| compound | space group | system | functional | result | measured |
|---|---|---|---|---|---|
| Ti₃ZnN | Pm3̄m, #221 | - | r²SCAN | bulk modulus 174 GPa | - |
| BaMgNi₂O₆ | R3̄, #148 | - | r²SCAN | bulk modulus 106 GPa | - |
| CuZnVO₄ | R3̄, #148 | - | r²SCAN+U | V/N 13 Å^3/atom | - |
| Cs2HgZn2GeTe6 | C2/c | (001) surface | r²SCAN | surface energy γ 0.1 J/m^2 | - |
| wurtzite ZnTe | P6₃mc, #186 | - | HSE06+D3 | computed energy band gap 2.5 eV | ZnTe (P63mc): band gap = 2.3 eV (nanostructure, micro-photoluminescence of single nanowires at room temperature) |
| Pt₄HgZn₃ (4 0 1) | Pmmm, #47 | - | r²SCAN | WF 5.0 eV | - |
| LaSiBO₅ | Pc, #7 | - | MPB, on r²SCAN with the gap of HSE06 | lower wavelength bound of a waveguide's anomalous-dispersion regime 562 nm | - |
| Sc₇HfIr₁₆Al₈ | Fm3̄m, #225 | - | r²SCAN, at 300 K with vibrations | phonon-corrected volume V at 300 K from the r2SCAN meta-GGA 15.11 Å^3/atom | - |
| KAuTe | P63/mmc | - | HSE | computed energy band gap 0.0 eV | - |
| Zn₂SnSi₂As₂Se | P4̄m2, #115 | - | HSE | computed smallest direct gap 0.08 eV | - |
| hexagonal PdTe | - | - | r²SCAN | bulk modulus 105 GPa | - |
| LaYZnGaGeAsO₂ | R3m, #160 | - | r²SCAN | computed energy band gap 0.6 eV | - |
| CaLaInO2 | I4mm | - | r²SCAN | bulk modulus 36 GPa | - |
| PtVO₄ | I4₁md, #109 | temperature: 300 | r²SCAN+U | r2SCAN+U BTE 4ph share of heat-carrying phonon scattering at T = 300 K 3.4 %; mean free path at which the normalized cumulative κ_ph reaches 0.5 at 300 K in r²SCAN+U BTE calculations 97.2 nm | - |
| SrCa₃ZnSi₇ | P6̄m2, #187 | spin-orbit: if heavy | linear response in r²SCAN | λ 1.37 | - |
| BiScTeO6 | P-31c | (0001) surface | r²SCAN | VBM depth below vacuum 5.8 eV | - |
| Rb₂Zn₂P₂Cl | I4/mmm, #139 | - | GGA-PBEsol | D_calc 3.98 g cm⁻³; energy relative to competing phases 59 meV/atom; electronic density of states at the Fermi level N(E_F) 0.17 per eV per atom | - |
| YSc₂Au₃Sb₄ | I4̄2d, #122 | temperature: 600, bands: hse06, carriers: holes, doping: 19 | strained cells' stresses (r²SCAN+rVV10) | AMSET input longitudinal modulus 144 GPa | - |
| PaNbO5 | Pnma | - | HSE | computed energy band gap 3.9 eV | - |
| Na2InGaGe4 | Cc | temperature: 300 | r²SCAN | lattice thermal conductivity κ_L in the c direction at 300 K from the phonon BTE with the r2SCAN functional 1.31 W/(m·K) | - |
| CoNi2Ga2Ge | Amm2 | - | GGA-PBEsol | computed energy band gap 0.0 eV | - |
| Lu₂In₂Te₃Se | R3̄m, #166 | - | r²SCAN with the gap of HSE06, with independent particles | 365 nm k value of the film 1.88; film n at 365 nm 4.56 | - |
| Ba₂Hg(BO₃)₂ (1 1 0) | Pbcn, #60 | - | r²SCAN | surface energy γ 0.4 J/m^2 | - |
| CsSiAsTe | P6₃mc, #186 | - | HSE | computed smallest direct gap 2.36 eV | - |